Calculated properties

We ran SevenNet-0 (machine-learned potential) on NbOSe (Cmmm) and found that its V/N is 16.9 Å³/atom.

We ran GW (G0W0 from PBE) on ScGa₂AlO₆ (R3) and found that its computed min. direct gap is 6.130 eV.

When Cd₅HgS₃Se₃ (Cm) (+1% isotropic strain within the (001) plane) is calculated with HSE06@PBE, the computed energy band gap is 1.38 eV.

We ran DFT (PBEsol) on Ga₃AlO₆ (R3) (+2.4% strain applied along the [112̄0] axis) and found that its electron effective mass m* is 0.27 mₑ.

We ran PBE0@PBE on WMoO6 (P4mm) (-1.2% biaxial strain in the (001) plane) and found that its computed energy band gap is 2.41 eV.

We ran PBE+D3(BJ) on Al2PAs (R3m) and found that its V/N is 21.8 Å³/atom.

When In2GaAlSb4 (Pmm2) (+1% biaxial strain in the (001) plane) is calculated with DFT (PBEsol), the maximum first-shell bond length around indium is 2.812 Å and the lattice strain Δd/d_0 of the (001) planes is -0.999 %.

When InNa₃O₂ (Pmmm) is calculated with SevenNet-0 (machine-learned potential), the E_form is -0.99 eV/atom.

When Ba₂ZnMoO₆ (Fm3̄m) (at 16 GPa) is calculated with DFT (PBE), the V/N is 12.5 Å³/atom.

We ran DFT (PBE) on InGaAsSb (Pmm2) (at 1.5 GPa) and found that its V/N is 28.8 Å³/atom.

When Zr₂GeSiO₈ (P3) (+0.75% strain applied along the [112̄0] axis) is calculated with DFT (PBEsol), the electron effective mass m* is 0.80 mₑ.

When CdZnTe₂ (P3m1) (-1.5% strain applied along the [112̄0] axis) is calculated with PET-MAD-S 1.6 (machine-learned potential) (remark: without LO-TO splitting), the top zone-centre optical mode is 175 cm^-1.

We ran r2SCAN meta-GGA on SrSnO₃ (Cmcm) and found that its V/N is 13.2 Å³/atom. As measured, SrSnO3 (Pnma) has a volume of 13.13 Å³/atom (diffraction).

We ran DFT-LDA on C (R3̄m) (-1% isotropic strain within the (0001) plane) and found that its V/N is 8.7 Å³/atom. Experimentally, unstrained C (Fd-3m) has a volume of 5.67 Å³/atom (323 K, diffraction).

We ran Tersoff (force field) on hexagonal-diamond Ge (-2.4% (101̄0) biaxial strain, out-of-plane dimension fixed) and found that its strain energy is 16.54 meV per atom and its average in-plane normal stress (+ tensile, − compressive) is -5.147 GPa.

We ran DFT-LDA on Ba₄TiSnO₈ (C2/m) and found that its E_form is -3.05 eV/atom.

When TiNbN2 (P4/mmm) is calculated with r2SCAN meta-GGA (remark: doubtful: it includes the strain energy of another functional's geometry), the E_form is -1.46 eV/atom.

When HfWN2 (P-3m1) is calculated with DFT (PBE), the V/N is 10.9 Å³/atom.

We ran MS2 on Ga2Cu (P-3m1) (on the lattice of Al2Cu) and found that its density of states within about 0.2 eV of the Fermi energy is 0.271 states/eV per atom and its ⟨v_F⟩ is 10.54 10⁵ m/s.

We ran HSE06 hybrid DFT on YCrO3 (Pnma) (spins alternating (010) planes) and found that its computed energy band gap is 4.02 eV.

When CuInPCl (P6̄m2) is calculated with revPBE (remark: doubtful: it includes the strain energy of another functional's geometry), the E_form is 0.09 eV/atom.

We ran DFT (PBEsol) on HfGeN₂ (P4/mmm) and found that its V/N is 11.5 Å³/atom.

We ran PBE+U on GdB2C2 (P4/mbm) and found that its maximum local spin moment is 6.910 μ_B.

When MgSnO₂ (Imma) (at 2 GPa) is calculated with PET-MAD-S 1.6+D3(BJ) (machine-learned potential), the V/N is 15.4 Å³/atom.

When spinel Co₃S₄ (+1% isotropic strain within the (001) plane) is calculated with DFT (PBE), the density of states within about 0.4 eV of the Fermi energy is 0.675 states/eV per atom, the strain energy is 1.573 meV per atom and the average in-plane normal stress (+ tensile, − compressive) is 1.880 GPa.

When HfZr₃O₈ (C2/m) (-1.5% strain applied along the [010] axis) is calculated with PBE0@PBE, the computed min. direct gap is 6.384 eV.

We ran PET-OMAD-S (machine-learned potential) on Zn₆S₃SeTe₂ (P3m1) and found that its K_0 is 61 GPa.

We ran HSE06 hybrid DFT on a sheet of As3In2GaSe6Te3 (on the lattice of Sb3In2GaSe6Te3) (remark: doubtful) and found that its ionisation energy is 5.39 eV.

When MgZnO₂ (P3m1) (+1.5% isotropic strain within the (0001) plane) is calculated with rSCAN, the strain energy is 3.022 meV per atom and the average in-plane normal stress (+ tensile, − compressive) is 2.829 GPa.

We ran DFT (PBE) on HfSnO₄ (Cmmm) and found that its structural energy difference relative to the P4̄m2 form is -85.06 meV per atom.

We ran DFT (PBEsol) on Sr₂TiNbO₆ (P4/mmm) and found that its lowest zone-center optical phonon frequency (negative if imaginary) is 98.95 cm^-1.

When Na₂PdAgF₆ (Fm3̄m) is calculated with PET-MAD-S 1.6 (machine-learned potential), the E_form is -1.93 eV/atom.